Calculated properties

LAK run on BN (space group F-43m), (110) surface, 6.4 Å film finished: calculated electronic band gap = 3.11 eV [expt.: bulk BN (zincblende, F-43m): band gap 6.4 eV (300 K, indirect)]
GGA-PBE run on HfSi (space group P63/mmc), (11-20) surface, 5.6 Å film finished: calculated electronic band gap = 0.00 eV
GGA-PBEsol run on InGaS3(11-20) slab (space group R3c), film thickness 9.5 Å finished: calculated electronic band gap = 1.03 eV [expt.: bulk InGaS3 (P61): band gap 2.73 eV (imaging spectroscopic ellipsometry)]
rVV10 run on BaGaSn4 (space group P3m1) finished: calculated electronic band gap = 0.00 eV
HSE06@PBE run on BiSbSe2Te (space group R3m) finished: calculated electronic band gap = 0.69 eV [expt.: BiSbSe2Te (phase not stated): band gap 0.3 eV (single crystal, approximate, bulk gap of topological insulator)]
DFT-LDA run on tetragonal BiOCl (space group P4/nmm) finished: calculated electronic band gap = 2.50 eV [expt.: band gap 3.46 eV (matlockite (PbFCl type), single crystal, indirect)]
GGA-PBEsol run on strontium, (311) slab, ~8 Å thick, outermost Sr replaced by Ca finished: calculated electronic band gap = 0.00 eV
HSE06@PBE run on ordered InSe0.5S0.5 (space group R3m), 2D form, layer count 4 finished: calculated electronic band gap = 1.31 eV
HSE06@PBE run on ordered GaTe0.5S0.5, 2D form finished: calculated electronic band gap = 1.63 eV
HSE run on Zr2MoWO10 (space group Cm) finished: calculated electronic band gap = 1.89 eV
HSE06@PBE run on Si (space group C2/m), (110) surface, 6.5 Å film, hydrogen-capped finished: calculated electronic band gap = 2.80 eV [expt.: bulk Si (phase not stated): band gap 1.12 eV (indirect, intrinsic)]
r²SCAN run on ReRu3 (space group P63/mmc), (0001) surface, 8.7 Å film finished: calculated electronic band gap = 0.00 eV